First-principles data

## cesium tellurium chloride (Cs2TeCl6) [Fm-3m, no. 225], at 1 GPa
GGA-PBEsol results
calculated minimum direct energy gap: 2.686 eV

## h-boron nitride, started as P63/mmc
GFN1-xTB (tight binding) results
calculated minimum direct energy gap: 3.349 eV
experiment: BN (hexagonal (layered), P63/mmc): smallest direct gap = 6.42 eV (film, 300 K, photocurrent excitation spectroscopy)

## alpha-gallium nitride, -2% biaxial strain in the (0001) plane
r²SCAN results
calculated minimum direct energy gap: 2.423 eV
experiment: unstrained GaN (P63mc): band gap = 3.39 eV (300 K)

## Ruddlesden-Popper Ba2PbO4 [I4/mmm]
GGA-PBE results
calculated minimum direct energy gap: 1.830 eV

## HfCSi4N8 [Pm]
HSE results
calculated minimum direct energy gap: 3.240 eV

## α-stannous pyrophosphate, +3% biaxial strain in the (001) plane
GLLB-SC results
calculated minimum direct energy gap: 5.578 eV

## β-B2HfO5, +6.75% shear strain between [001] and [010]
GGA-PBE results
calculated minimum direct energy gap: 4.471 eV

## Ca3PSb [Pmm2, no. 25]
GGA-PBEsol results
calculated minimum direct energy gap: 0.348 eV

## Pb7S2Se5 [Immm, no. 71]
AM05 results
calculated minimum direct energy gap: 0.409 eV

## Hf2ZrSnO8 [P1, no. 1], +2.4% uniaxial strain along [001]
HSE06@PBE results
calculated minimum direct energy gap: 5.397 eV

## corundum-type In2O3 [R-3c], +2% biaxial strain in the (11-20) plane, other dimensions held
PBE+D3(BJ) results
calculated minimum direct energy gap: 0.742 eV
experiment: unstrained In2O3 (cubic, Ia-3): band gap = 2.8 eV (direct)

## SrBiSe2F, sheet, on the lattice of SrBiS2F
HSE06@PBE results
calculated minimum direct energy gap: 1.129 eV

## TiSn2S3Se3 [P3m1, no. 156], +1.6% biaxial strain in the (0001) plane
PBE+D3(BJ) results
calculated minimum direct energy gap: 0.390 eV

## W2Se3Te, free-standing 2D crystal, +0.75% uniaxial strain in its plane, at right angles to a shortest lattice vector
PBE0@PBE results
calculated minimum direct energy gap: 2.489 eV

## Ga2S3 [P61], at 2 GPa
DFT-LDA results
calculated minimum direct energy gap: 2.315 eV
experiment: Ga2S3 (Cc) at ambient pressure: band gap = 2.8 eV

## calcium nitride chloride (Ca2NCl) [R-3m, no. 166], -2% uniaxial strain along [0001]
GGA-PBE results
calculated minimum direct energy gap: 2.272 eV